Calculated properties

| Crystal | Space group | Case | Functional | Remark | Result | measured |
|---|---|---|---|---|---|---|
| BaReF6 | R-3m | - | TM | - | maximum site-projected spin moment 2.474 Bohr magnetons | - |
| PuF3 | P63/mmc | +2.4% uniaxial strain along [11-20], other dimensions held | PBEsol | - | maximum site-projected spin moment 4.410 Bohr magnetons; elastic strain energy 4.223 meV/atom; uniaxial stress (+ tensile, − compressive) 4.206 GPa | - |
| LaFeSe3 | Pnma | spins alternating (001) planes | HSE06 | - | maximum site-projected spin moment 3.812 Bohr magnetons | - |
| magnesium vanadium oxide (MgV$_{2}$O$_{4}$) | I4$_{1}$/amd, no. 141 | - | PBEsol | - | maximum site-projected spin moment 1.548 Bohr magnetons | ordered moment 0.7 μB (for V, neutron diffraction) |
| PuOI | P4/nmm | - | r²SCAN+D3(BJ) | - | maximum site-projected spin moment 4.365 Bohr magnetons | - |
| SrFe2O4 | Imma | - | vdW-DF-cx | - | maximum site-projected spin moment 3.682 Bohr magnetons | - |
| CsRbIrCl4Br2 | I-4m2 | +3.6% biaxial strain in the (001) plane | PBEsol+SOC | - | maximum site-projected spin moment 0.224 Bohr magnetons; highest atom-resolved orbital moment m$_{L}$ in absolute value 0.292 Bohr magnetons | - |
| palladium chromium telluride (Pd$_{2}$CrTe$_{4}$) | C2/m, no. 12 | AFM ↑↓↑↓ | HSE06 | - | maximum site-projected spin moment 3.349 Bohr magnetons | - |
| CaNiO$_{3}$Pt$_{3}$S$_{5}$ | Cm, no. 8 | - | HISS | not the ground state | maximum site-projected spin moment 1.615 Bohr magnetons | - |
| strontium nickel fluoride (SrNiF$_{4}$) | Cmcm, no. 63 | - | HSE06 | - | maximum site-projected spin moment 1.803 Bohr magnetons | - |
| yttrium chromium aluminum oxide (YCr$_{2}$AlO$_{6}$) | R3, no. 146 | R3 atomic arrangement with 50% mixed pairs | HSEsol | not the ground state | maximum site-projected spin moment 2.628 Bohr magnetons | - |
| CrNiF6 | R-3 | - | r²SCAN | - | maximum site-projected spin moment 1.824 Bohr magnetons | - |